With PBE+D3(BJ), we obtain for In₄Se₃S (R3m) an atomic volume of 28.5 Å³ per atom.

With MACE-MPA-0 (machine-learned potential), we obtain for BiCuO₂ (P4mm) an atomic volume of 15.4 Å³ per atom.

Calculations on ZnCdO₂ (P3m1) (+1.5% (101̄0) biaxial strain) with SevenNet-l3i5 (machine-learned potential) yield an atomic volume of 14.8 Å³ per atom.

Calculations on SbTe₄ (P4/mcc) (-2.25% (001) biaxial strain) with GGA-PBE yield an atomic volume of 32.8 Å³ per atom.

Calculations on Sn₃Ni₁₄Gd₂ (R3m) with PBE+U yield an atomic volume of 14.2 Å³ per atom.

Calculations on CSi₃ (R3m) with GFN1-xTB (tight binding) yield an atomic volume of 16.3 Å³ per atom.

With CHGNet 0.3.0 (machine-learned potential), we obtain for CuPt-ordered GaInSb₂ (R3m) (pressure: 1.5 GPa) (remark: doubtful: it relaxed to a cell whose proportions differ from the given one's by over 8%) an atomic volume of 31.8 Å³ per atom.

With GGA-PBE, we obtain for In4TeSe2S (Cm) an atomic volume of 29.9 Å³ per atom.

Calculations on Mg2ZnO3 (P-3m1) (+0.5% biaxial strain in the (11-20) plane) with rigid-ion Morse (force field) yield an atomic volume of 9.4 Å³ per atom.

With GGA-PBE, we obtain for Ru₂NbTi (Fm3̄m) (pressure: 10 GPa) an atomic volume of 14.8 Å³ per atom.

With PET-MAD-S 1.6 (machine-learned potential), we obtain for MoNb₅C₃B₃ (P3m1) an atomic volume of 11.6 Å³ per atom.

Calculations on FePtNi4 (P3m1) with PET-OMat-S (machine-learned potential) yield an atomic volume of 12.0 Å³ per atom.

With r²SCAN, we obtain for VHfZrNbO8 (I-4) (at 6 GPa) an atomic volume of 10.5 Å³ per atom.

With GGA-PBEsol, we obtain for δ-SnAu (+2% (101̄0) biaxial strain) an atomic volume of 22.8 Å³ per atom. In experiments on unstrained SnAu (P63/mmc), the volume is 22.35 Å³/atom (diffraction).

With r²SCAN, we obtain for HfTiIr2Si4 (Pm) an atomic volume of 14.7 Å³ per atom.

With GGA-PBEsol, we obtain for LiH (Fm-3m) (+2% biaxial strain in the (001) plane) an atomic volume of 8.2 Å³ per atom. Experimentally, unstrained LiH (Fm-3m) has a volume of 8.45 Å³/atom (diffraction).

Calculations on HfCs₂Cl₆ (Fm3̄m) with r²SCAN yield an atomic volume of 31.6 Å³ per atom.

With PET-OMat-S (machine-learned potential), we obtain for VTaO₄ (Cmmm) an atomic volume of 11.5 Å³ per atom.

Calculations on MnCl2 (C2/m) (-2.4% biaxial strain in the (001) plane) with rVV10 yield an atomic volume of 22.0 Å³ per atom.

Calculations on Hf₃GeO₈ (Pmmm) with GGA-PBEsol yield an atomic volume of 10.2 Å³ per atom.

Calculations on GeBiSbTe₄ (I4̄m2) (pressure: 1 GPa) with r²SCAN yield an atomic volume of 31.9 Å³ per atom.

Calculations on VAlY₂O₇ (Cm) with PET-OMat-S+D3(BJ) (machine-learned potential) yield an atomic volume of 14.2 Å³ per atom.

With GGA-PBE, we obtain for Ge₄Si₃ (R3m) (-2.4% (0001) biaxial strain) an atomic volume of 21.5 Å³ per atom.

Calculations on Al₃NiRhIr (P3m1) with LAK yield an atomic volume of 13.2 Å³ per atom.